Computed values

HSE06 gives scheelite-type ZrGeO4 (+1.5% biaxial strain in the (001) plane) a lowest zone-centre optic mode frequency (negative when imaginary) of 172.2 cm-1.
When Ti6O (P-31m) is measured, the volume is 15.43 Å³/atom (diffraction). PET-OMat-S (machine-learned potential) predicts that Ti6O (#162) has a volume of 15.4 Å^3/atom.
r2SCAN+D3(BJ) gives wolframite InNbO4 (at 8 GPa) a computed minimum direct band gap of 4.008 eV.
TASK predicts that Na2LiAg3C6 (#155) (+2.25% uniaxial strain along [11-20], other dimensions held) has a computed electronic band gap of 3.21 eV.
PBEsol predicts that HfSn2 (#63) (remark: without LO-TO splitting) has an ω_max(Γ) of 177 cm-1.
r2SCAN gives Ag4Li2InGa (#123) a DOS near E_F (about ±0.2 eV) of 0.270 states/eV per atom.
MS-PBEl gives Sn8PbGe (#83) (remark: doubtful) a DOS near E_F (about ±0.4 eV) of 0.430 states/eV per atom.
rVV10 gives VZrS3Te (#156) a lowest zone-centre optic mode frequency (negative when imaginary) of 27.00 cm-1.
rVV10 predicts that Sn3Ge2S10 (#164) (-2.4% biaxial strain in the (0001) plane) has a volume of 21.7 Å^3/atom.
PBEsol gives LiHg2TlSeS3 (#8) a volume of 25.1 Å^3/atom.
SCAN+rVV10 gives BaSr3Co2Pd2N2 (#69) a DOS near E_F (about ±0.2 eV) of 0.391 states/eV per atom.
HSE06 gives Nb3Ru (Fm-3m) (at 5 GPa) a computed electronic band gap of 0.00 eV.
PET-OMat-S (machine-learned potential) predicts that Al3P2As (P-4m2) has a volume of 21.7 Å^3/atom.
optPBE-vdW gives BaNiPF (#129) a DOS near E_F (about ±0.2 eV) of 0.440 states/eV per atom.
vdW-DF-cx predicts that BaScMg2In2 (#164) has a formation energy of -0.33 eV per atom.
r2SCAN predicts that ZrGe2C3 (#44) has a volume of 13.5 Å^3/atom.
r2SCAN predicts that Mg6Te5S (#6) has a ρ of 3.564 g/cm³, a nearest-neighbor distance averaged over all atoms of 2.681 Å, a unit-cell parameter a of 7.764 Å, a unit-cell parameter b of 4.481 Å, a length of lattice vector c of 11.23 Å and a conventional-cell β of 103.3 degrees.
SevenNet-l3i5 (machine-learned potential) predicts that LaZrCo2Si2 (#164) (-3% biaxial strain in the (0001) plane) has a total energy per atom referenced to zero strain of 24.23 meV atom⁻¹ and an average of the two in-plane principal stresses (tension taken as positive) of -7.394 GPa.
LDA gives AlB2N2P (I-4m2) (at 20 GPa) a volume of 8.5 Å^3/atom.
r2SCAN gives hexagonal Mg3BN3 (+1.5% uniaxial strain along [1-100]) a total energy per atom referenced to zero strain of 1.016 meV atom⁻¹ and a uniaxial stress (+ tensile, − compressive) of 1.782 GPa.
HSE06 predicts that Ta3Pd2 (#139) (+1% biaxial strain in the (001) plane) has a volume of 16.8 Å^3/atom.
PET-OMAD-S (machine-learned potential) gives In3GaAlSb5 (#160) a formation energy of -0.08 eV per atom.
rVV10 gives Zr4N4At3Br (#42) a lowest zone-centre optic mode frequency (negative when imaginary) of 32.89 cm-1.
PBEsol predicts that B4P2AsSb (#160) (at 6 GPa) has a ΔV/V_0 of -3.866 %.